Crystal, Space group, System, Functional, Remark, Result, observed
NbW, No. 65, -, PBEsol, -, mean density of states in a window of roughly ±0.2 eV centred on EF 0.611 states/eV per atom; average vF 7.645 10⁵ m/s, -
NbTiS4, No. 187, -, GFN1-xTB (tight binding), -, mean density of states in a window of roughly ±0.2 eV centred on EF 1.167 states/eV per atom, -
BeHg2Zn, No. 4, -1.5% uniaxial strain along [001], PBE+D3, -, mean density of states in a window of roughly ±0.2 eV centred on EF 0.279 states/eV per atom, -
TiNbC2, No. 123, at 1.5 GPa, LDA, -, mean density of states in a window of roughly ±0.2 eV centred on EF 0.325 states/eV per atom; average vF 6.184 10⁵ m/s, -
NbN, Fm-3m, -, WC, -, mean density of states in a window of roughly ±0.2 eV centred on EF 0.491 states/eV per atom; average vF 8.400 10⁵ m/s, -
HfZrN2, Pmmn, -, r2SCAN, -, mean density of states in a window of roughly ±0.2 eV centred on EF 0.255 states/eV per atom, -
CuSi2, No. 140, -, LDA, -, mean density of states in a window of roughly ±0.2 eV centred on EF 0.412 states/eV per atom, -
Co4AgCu3, No. 139, "+2.4% uniaxial strain along [001], other dimensions held", revPBE, -, mean density of states in a window of roughly ±0.2 eV centred on EF 0.928 states/eV per atom; spin polarization P close to the Fermi level -68.01 %; max. atomic spin moment ms 1.806 μ_B, -
WSO6, No. 123, -, PBE, doubtful, mean density of states in a window of roughly ±0.2 eV centred on EF 0.343 states/eV per atom, -
CuZr, Pm-3m, +2% biaxial strain in the (111) plane, r2SCAN, "doubtful: the average over energy may be far from the value at the Fermi level itself, and can even change the other way", mean density of states in a window of roughly ±0.2 eV centred on EF 1.400 states/eV per atom, -
PtMn, P4/mmm, -, LDA, not the ground state, mean density of states in a window of roughly ±0.2 eV centred on EF 0.582 states/eV per atom; average vF 4.553 10⁵ m/s; spin polarization P close to the Fermi level -17.83 %; max. atomic spin moment ms 3.658 μ_B, "ordered moment = 4.3 μB (powder, for Mn, 295 K, neutron diffraction)"
rock salt TiN, No. 225, +3% shear strain between [001] and [110], PBE, -, mean density of states in a window of roughly ±0.2 eV centred on EF 0.426 states/eV per atom; average vF 6.938 10⁵ m/s; elastic strain energy 4.408 meV/atom; shearing stress (τ) 4.928 GPa, -
RuNiSi4, No. 166, on the lattice of RuIrSi4, PW91, -, mean density of states in a window of roughly ±0.2 eV centred on EF 0.452 states/eV per atom, -
FeAl, Pm-3m, +1.6% biaxial strain in the (001) plane, PBE, -, mean density of states in a window of roughly ±0.2 eV centred on EF 1.143 states/eV per atom; average vF 2.955 10⁵ m/s; spin polarization P close to the Fermi level -76.19 %; max. atomic spin moment ms 0.759 μ_B; elastic strain energy 4.684 meV/atom; average in-plane stress (tensile positive) 3.722 GPa, unstrained FeAl (Pm-3m): ordered moment = 0 μB (for Fe)
CaAl2Si2, P-3m1, -, PBE, -, mean density of states in a window of roughly ±0.2 eV centred on EF 0.137 states/eV per atom, -
Co4HfZrSi4, No. 123, +3.6% uniaxial strain along [110], r2SCAN, -, mean density of states in a window of roughly ±0.2 eV centred on EF 0.571 states/eV per atom; elastic strain energy 15.54 meV/atom; σ_uniaxial (tensile > 0) 9.859 GPa, -